Calculated properties

La4PTe3 (R-3m, rhombohedral) by PET-OMat-S (machine-learned potential) → shear modulus (VRH average) 27.08 GPa, VRH-averaged elastic modulus E 70.07 GPa, energy difference ΔE with respect to the Cmmm phase 1.15 meV atom⁻¹, polycrystalline Poisson's ratio ν (Hill average) 0.294, longitudinal wave velocity of the polycrystalline aggregate 3.861 km s⁻¹, speed of sound (shear waves, polycrystal) 2.086 km s⁻¹
TaTiCu (P4/nmm, tetragonal) by PET-OMat-S (machine-learned potential) → formation energy from the elements 0.00 eV/atom
In5B2P5As2 (Imm2, orthorhombic) by DFT-PBEsol → formation energy from the elements 0.06 eV/atom
carbon bisulfide (P-3m1, trigonal) by PET-OMAD-S (machine-learned potential) (remark: doubtful: it includes the strain energy of another functional's geometry) → formation energy from the elements 1.26 eV/atom
V3Se4Te2 (P-6m2, hexagonal) by HSE06+D3(BJ) → theoretical E_gap 0.00 eV
Nb5Ni (Cmmm, orthorhombic), +1% uniaxial strain along [001] by DFT-r2SCAN → mean atomic volume 16.8 Å^3/atom; vs observed: unstrained Nb5Ni (Fd-3m): volume 16.44 Å³/atom (diffraction)
Nb10Pb7 (P-31m, trigonal) by PET-OMat-S (machine-learned potential) → C44 37.71 GPa, polycrystalline Poisson's ratio ν (Hill average) 0.346, longitudinal wave velocity of the polycrystalline aggregate 3.604 km s⁻¹, speed of sound (shear waves, polycrystal) 1.749 km s⁻¹, Debye temperature derived from elastic moduli 209.6 K
hcp elemental silicon (P63/mmc, hexagonal) by DFT (LDA) → mean atomic volume 13.9 Å^3/atom; vs observed: Si (Fd-3m): volume 20.02 Å³/atom (298 K, diffraction)
MgCaSTe (Amm2, orthorhombic) by MS-B86bl → hole effective mass mh* harmonically averaged over directions 0.402 m_0
Zr3Ge (Pm-3n), on the lattice of Nb3Ge by DFT-PBEsol → polycrystalline Poisson's ratio ν (Hill average) 0.356, longitudinal wave velocity of the polycrystalline aggregate 6.043 km s⁻¹, speed of sound (shear waves, polycrystal) 2.854 km s⁻¹, Debye temperature derived from elastic moduli 374.9 K
CsScH2P2O8 (P21/c), +3% uniaxial strain along [100] by r2SCAN+D3(BJ) → mean atomic volume 12.9 Å^3/atom; vs observed: unstrained CsScH2P2O8 (P21/c): volume 12.88 Å³/atom (295 K, diffraction)
Cu2HgSnSTe3 (Cm), +3% uniaxial strain along [010], other dimensions held by BEEF-vdW → theoretical E_gap 0.00 eV